Q: What does DFT (PBE) give for Hg₄S₃Te [I4̄2m] (+2.4% (001) biaxial strain)?
A: The atomic volume is 30.0 A^3/atom.

Q: What does WC give for zinc-blende SiGe [F-43m] (-0.75% biaxial strain in the (001) plane)?
A: The atomic volume is 21.0 A^3/atom.

Q: What does DFT (PBEsol) give for Al₃PAsSb [Cm] (+4.5% (001) biaxial strain)?
A: The atomic volume is 25.2 A^3/atom.

Q: What does MACE-MPA-0 (machine-learned potential) give for BAlNP [Pmc2₁]?
A: The atomic volume is 12.0 A^3/atom.

Q: What does PET-MAD-S 1.6 (machine-learned potential) give for B12PbSi [P4/mmm]?
A: The atomic volume is 10.2 A^3/atom.

Task: estimate the GFN1-xTB (tight binding) result for GaB₅N₅As [P3m1].
Answer: atomic volume 9.5 A^3/atom

Q: What does DFT (PBE) give for Al₃In₂N₃Sb₂ [Cm]?
A: The atomic volume is 19.2 A^3/atom.

Task: estimate the DFT (r2SCAN) result for Pb₂TeS [P4/mmm].
Answer: atomic volume 31.1 A^3/atom

Task: estimate the MACE-MPA-0 (machine-learned potential) result for HZO (HfZrO₄) [I4̄m2].
Answer: atomic volume 14.6 A^3/atom

Task: estimate the DFT-LDA result for Ta₂Si₃C₃Sn₂ [R3m].
Answer: atomic volume 14.8 A^3/atom

Task: estimate the MACE-MPA-0+D3(BJ) (machine-learned potential) result for rutile zinc difluoride.
Answer: atomic volume 12.0 A^3/atom
In the lab, it shows a volume of 11.56 Å³/atom (293 K, diffraction).

Q: What does PET-OMat-S (machine-learned potential) give for AlIn3P4 [P-43m]?
A: The atomic volume is 24.9 A^3/atom.

Q: What does DFT (PBE) give for La2ScAlO6 [P4/mmm] (at 8 GPa)?
A: The atomic volume is 11.7 A^3/atom.

Task: estimate the DFT (r2SCAN) result for Ba₂PTaO₆ [P4/mmm].
Answer: atomic volume 13.6 A^3/atom

Q: What does DFT (PBEsol) give for La₃Ti₂N₃O₄ [I4̄m2] (at a pressure of 4 GPa)?
A: The atomic volume is 12.7 A^3/atom.

Task: estimate the DFT (PBE) result for Sr₂HfTiO₆ [I4/m] (+0.75% (001) biaxial strain).
Answer: atomic volume 13.2 A^3/atom